We ran EAM (force field) on Mg₄PdAu₃Al₂ (space group C2, monoclinic) (remark: doubtful: it relaxed to a cell whose proportions differ from the given one's by over 8%) and found that its highest Γ-point phonon frequency of the simulation cell is 283.1 cm^-1 and its energy relative to the composition-weighted average of Mg₂Pd₂Al and Mg₂Au₂Al in their Immm forms is -1.634 meV per atom.
We ran r2SCAN on Al₇P₂N₃Sb₂ (space group R3m, rhombohedral) and found that its enthalpy of formation is -0.51 eV atom⁻¹.
When TaNb2VN4 (space group Pmm2) is calculated with TM, the enthalpy of formation is -1.24 eV atom⁻¹.
When BaN₂ (space group C2/c, monoclinic) is calculated with PBEsol (remark: without LO-TO splitting), the highest Γ-point phonon frequency is 1602 cm^-1.
We ran GFN1-xTB (tight binding) on Ga4BP5 (space group I-4m2) and found that its V/N is 20.3 A^3/atom.
We ran r2SCAN on LiAg3I4 (space group I-42m) and found that its lattice constant a is 6.535 Å, its lattice parameter c is 13.06 Å, its ρ is 4.992 g/cm^3, its mean NN distance is 2.800 Å and its average nearest-neighbor distance around Ag (CN = 4) is 2.849 Å.
When Cu6SnSb (space group Fm-3m) is calculated with r2SCAN, the ρ is 9.060 g/cm^3, the mean NN distance is 2.721 Å, the lattice constant a is 7.696 Å and the mean distance between the copper site and the 12 closest atoms is 2.721 Å.
We ran r2SCAN+D3(BJ) on YTiAl₄ (space group F4̄3m, cubic) and found that its V/N is 17.7 A^3/atom.
We ran r2SCAN on Ta₅NbC₄ (space group P4/m, tetragonal) (at 3 GPa) and found that its V/N is 11.9 A^3/atom.
When SrGaSi (space group Pmmm) is calculated with PBEsol, the B0 is 58 GPa.
When Pd₆Au₂Zn₃Cd (space group I4mm, tetragonal) is calculated with AM05, the DOS near EF (about ±0.4 eV) is 0.252 states/eV per atom.
When TiIn (space group P4/mmm, tetragonal) is calculated with PBEsol, the DOS near EF (about ±0.2 eV) is 0.818 states/eV per atom and the average Fermi velocity is 3.616 10⁵ m/s.
We ran HSE06 on Sc₂InN₃ (space group P3̄m1, trigonal) (+0.5% uniaxial strain along [0001]) and found that its calculated Eg is 2.09 eV.
When TiRuWN₃ (space group P6̄, hexagonal) is calculated with PBEsol, the lowest q = 0 optical phonon frequency ν_opt (minus sign if imaginary) is -196.4 cm^-1.
We ran r2SCAN+SOC on Na₃Tl₂Br₅ (space group C2/m, monoclinic) and found that its V/N is 31.1 A^3/atom.
We ran CAM-B3LYP+SOC on HgZn₃Se₂Te₂ (space group R3m, rhombohedral) (+2% uniaxial strain along [1-100]) and found that its V/N is 27.8 A^3/atom.
When WNbS₄ (space group P6̄m2, hexagonal) is calculated with TASK, the DOS near EF (about ±0.2 eV) is 0.428 states/eV per atom.
We ran SevenNet-0 (machine-learned potential) on PdCo₈ (space group I4/mmm, tetragonal) (+2% biaxial strain in the (001) plane) (remark: without LO-TO splitting) and found that its highest Γ-point phonon frequency is 257 cm^-1.
We ran PET-OMat-S (machine-learned potential) on CsNa₂InCl₆ (space group R3, rhombohedral) (remark: without LO-TO splitting) and found that its highest Γ-point phonon frequency is 251 cm^-1.
We ran PBEsol on GeSi3 (space group P3m1) (-2.4% biaxial strain in the (0001) plane) and found that its elastic strain energy is 16.66 meV per atom and its average in-plane stress (σxx + σyy)/2 (tensile > 0) is -5.587 GPa.
We ran r2SCAN on La₂AsS (space group P4/mmm, tetragonal) and found that its lowest q = 0 optical phonon frequency ν_opt (minus sign if imaginary) is 84.91 cm^-1.
We ran optB88-vdW on GeSc₂S₄ (space group R3m, rhombohedral) (remark: doubtful: the gap is so narrow that the bands may be inverted) and found that its electron effective mass m* is 0.75 m_e.
We ran r2SCAN on Ta2Ni4AlGe5 (space group I4/mmm) and found that its DOS near EF (about ±0.4 eV) is 0.471 states/eV per atom and its highest Γ-point phonon frequency of the simulation cell is 300.4 cm^-1.
When Cs₂Ba₂BiSb (space group P4̄m2, tetragonal) is calculated with PBE0, the calculated smallest valence-to-conduction band gap at the same k-point is 1.788 eV, the Hill shear modulus is 5.99 GPa, the VRH Young's modulus is 16.07 GPa, the C11 is 24.27 GPa, the C12 is 15.71 GPa and the C13 is 10.40 GPa.
When Sc3ZnO (space group Pm-3m) is calculated with HSE06 (remark: without LO-TO splitting), the highest Γ-point phonon frequency is 495 cm^-1.
When GaAl₄BP₆ (space group Cm, monoclinic) is calculated with rMS-RPBEl, the V/N is 19.2 A^3/atom.
When β-PbO2 (space group P42/mnm) (+1.5% biaxial strain in the (110) plane) is calculated with PBEsol (remark: without LO-TO splitting), the highest Γ-point phonon frequency is 592 cm^-1. Experiment gives unstrained PbO2 (P42/mnm) a highest zone-centre phonon of 653 cm⁻¹ (Raman).
When LuCuS₂ (space group P3m1, trigonal) is calculated with HSE06, the lowest q = 0 optical phonon frequency ν_opt (minus sign if imaginary) is 75.26 cm^-1.
When BaAu₂Sb₂ (space group P2₁/m, monoclinic) is calculated with HSE06, the calculated Eg is 0.00 eV.
We ran HSE12s on LaRuIrB2 (space group I-4m2) and found that its C33 is 194.3 GPa, its C44 is 39.04 GPa, its Poisson's ratio (Voigt–Reuss–Hill average) is 0.247, its aggregate compressional wave velocity VP is 5.053 km s⁻¹, its vt (polycrystal) is 2.928 km s⁻¹ and its Debye temperature (elastic) is 386.6 K.
We ran r2SCAN on BaSr₂ZnTe₄ (space group P2/m, monoclinic) and found that its lowest q = 0 optical phonon frequency ν_opt (minus sign if imaginary) is -49.00 cm^-1.
When PbCd3S4 (space group Cm) (on the lattice of PbCd3Se4) is calculated with r2SCANh, the calculated smallest valence-to-conduction band gap at the same k-point is 2.393 eV.